[r2SCANh] K3TaNb2O9 (Pm): theoretical widest gap near the Fermi level = 3.198 eV, theoretical gap between filled and empty levels = 3.198 eV
[TM] Sc3AsTe2 (C2/c), neutral Te-on-Sc antisite (site 2 of 2), 36-atom cell, from the pure elements (remark: doubtful: it includes the strain energy of another functional's geometry): formation energy = 2.67 eV
[r2SCAN] monoclinic Ga2Al4N3P3 (Cm), neutral gallium vacancy defect (3-fold site), 24-atom host supercell, chemical potentials taken from the elemental phases: formation energy = 4.75 eV
[PBEsol] tetragonal Fe5Pt2PdNi2 (P4mm): formation energy = -0.08 eV per atom
[MACE-MPA-0+D3(BJ) (machine-learned potential)] SrTa4O11 (P6322), Sc substituting for Ta (site 1 of 2), 1 in 8: substitution energy = 2.54 eV
[r2SCAN+rVV10] rhombohedral neptunyl fluoride (R-3m): volume = 14.9 Å³ per atom
[HSE06] triclinic Y7AuO12 (P1), near configuration: theoretical widest gap near the Fermi level = 3.362 eV, theoretical gap between filled and empty levels = 3.362 eV
[HSEsol] (10-10) hexagonal Hf2Mn3Ga surface (P6_3/mmc), film 8.5 angstroms in thickness: work function = 4.13 eV
[PBEsol] triclinic ordered GaP0.5Sb0.5 (P1), cadmium substituting for gallium (site 4 of 6), site fraction 1/12: substitution energy = 0.85 eV
[LDA] (11-20) trigonal ScPbIO6 surface (P312), film 8.1 angstroms in thickness: ionization potential = 7.37 eV
[r2SCAN] SrMgAg5 (I-4m2), neutral Ag vacancy (11-fold site), 28-atom cell: density of states within about 0.4 eV of the Fermi level = 0.355 states/eV per atom
[HSE06] (110) tetragonal Pb3Sn2S3Se2 surface (I4mm), film 5.9 angstroms in thickness: theoretical smallest direct gap = 1.958 eV
[mBEEF] chalcopyrite ZnSiAs2 (I-42d), Ge substituting for Zn, 10% Ge: theoretical widest gap near the Fermi level = 0.894 eV, theoretical gap between filled and empty levels = 0.359 eV [experimental value: undoped ZnSiAs2 (chalcopyrite, I-42d): band gap 1.74 eV (298 K, pseudodirect)]
[r2SCAN] (11-20) hexagonal Ni6In2SnSb surface (P-6m2), film 4.1 angstroms in thickness: density of states within about 0.2 eV of the Fermi level = 0.794 states/eV per atom
[rVV10] trigonal Ba2Bi2Se5 (P-3m1), neutral barium vacancy defect, 36-atom host supercell, chemical potentials taken from the elemental phases: formation energy = 5.80 eV
[r2SCAN] Al6Ge5 (R-3c), P substituting for Ge (6-fold site), 1 in 30: lattice constant a = 11.44 Å, lattice constant c = 11.66 Å, mean distance from the doped site to its 6 nearest neighbours = 2.579 Å, change in volume per atom = -0.385 %
[MS-PBEl] orthorhombic ordered ScTa0.5Nb0.5O4 (Immm): mean electron effective mass = 0.97 electron masses
[HSE06+D3(BJ)] trigonal ordered Hf0.6Zr0.4S1.8Se0.2 (P3m1), neutral selenium self-interstitial, 45-atom supercell: theoretical widest gap near the Fermi level = 0.944 eV, theoretical gap between filled and empty levels = 0.944 eV
[LAK] tetragonal RbCaSb (P4/nmm): theoretical smallest direct gap = 2.223 eV
[HISS] FrRbMnF6 (F-43m), (110) surface, 6.3 Å film: largest spin moment on one atom = 2.675 μB
[r2SCAN] Zn2STe (R3m): theoretical widest gap near the Fermi level = 0.777 eV, theoretical gap between filled and empty levels = 0.777 eV [experimental value: ZnS0.5Te0.5 (alloy): band gap 2.36 eV]
[HSE06+D3] WMoSSe3 (P2/m), sheet, 1 layer (remark: doubtful): ionization potential = 5.58 eV
[MS0] monoclinic PbMn2I6 (C2/m): net magnetic moment = 1.11 μB per atom
[PBEsol] orthorhombic HfZr5Sn2Ge (Amm2): volume = 21.3 Å³ per atom
[HSE06] monoclinic HgSb2Se2Cl2 (C2/m): formation energy = -0.44 eV per atom
[PET-OMat-S (machine-learned potential)] hexagonal Ta3InB2 (P6_3/mmc), neutral tantalum vacancy defect (6-fold site), 36-atom host supercell, chemical potentials taken from the elemental phases: formation energy = 7.46 eV
[HSE06+D3] trigonal Li2TeCl6 (P-31m), two-dimensional structure, number of layers: 3: mean electron effective mass = 0.96 electron masses
[r2SCAN] monoclinic Mg3Pb4Se7 (C2/m), neutral magnesium vacancy defect (site 1 of 2), 42-atom supercell: mean outward shift of the defect site's first shell of neighbours = 0.213 Å, largest shift of a host atom = 0.258 Å
[HISS] tetradymite (Bi2Te2S), gadolinium substituting for bismuth, site fraction 1/14: theoretical widest gap near the Fermi level = 0.979 eV, theoretical gap between filled and empty levels = 0.979 eV, net spin moment of the cell = 7 μB, largest spin moment on one atom = 6.998 μB [experimental value: undoped Bi2Te2S (R-3m): band gap 0.22 eV (polycrystal, from the Seebeck coefficient against temperature)]
[PBEsol] monoclinic Zr4CuN2 (P2_1/m), neutral zirconium vacancy defect (4-fold site), 28-atom supercell: density of states within about 0.4 eV of the Fermi level = 0.565 states/eV per atom
[PBEsol] V3Mn2Al2 (R-3m), neutral Mn-on-Al antisite, 28-atom cell, from the pure elements: formation energy = 0.45 eV
[PBEsol] RuAl2 (I4/mmm), Pb substituting for Ru, 11.1% Pb (remark: doubtful): net spin moment of the cell = 0.462 μB, largest spin moment on one atom = 0.090 μB